Calculated properties

formula	symmetry	case	functional	result	measured
KB3H3	Fm-3m	-	PET-OMat-S (machine-learned potential)	atomic volume 12.8 A^3/atom	volume 12.33 Å³/atom (diffraction)
Co2B	I4/mcm	(101)-oriented surface, 6.5 Å thick film	DFT-LDA	N(E) within ~0.2 eV of E_F 1.315 states/eV per atom; electron spin polarization in an energy window around E_F -59.16 %; largest local spin magnetic moment μ_spin 1.186 Bohr magnetons	-